{"formula": "half-Heusler MnIrSb", "xc": "DFT-r2SCAN", "mean atomic volume [Å^3/atom]": 19.1}
{"formula": "LaAuCd", "sg": "P-62m, hexagonal", "xc": "DFT-r2SCAN", "mean atomic volume [Å^3/atom]": 25.2, "experiment": "volume = 24.74 Å³/atom (diffraction)"}